Formula & Space group & System & Functional & Remark & Result & experiment \\
\hline
bismuth ferrite (BiFeO$_{3}$) & R3c & spins alternating (0001) planes & PBE & doubtful: it includes the strain energy of another functional's geometry & energy relative to the ferromagnetic start -391.7 meV per Fe atom & - \\
h-ScN & P63/mmc & - & PBE & - & volume 13.5 Å³/atom & ScN (Fm-3m): volume 10.94 Å³/atom (diffraction) \\
ordered Ge$_{0.5}$Si$_{0.5}$O$_{2}$ & P321 & at 3 GPa & PBEsol & - & mean electron effective mass 0.55 m_e & - \\
NaLiTa2O6 & R3 & +1.5% uniaxial strain along [0001] & PBE & - & energy relative to the unstrained cell 1.411 meV/atom; uniaxial stress, positive in tension 2.795 GPa & - \\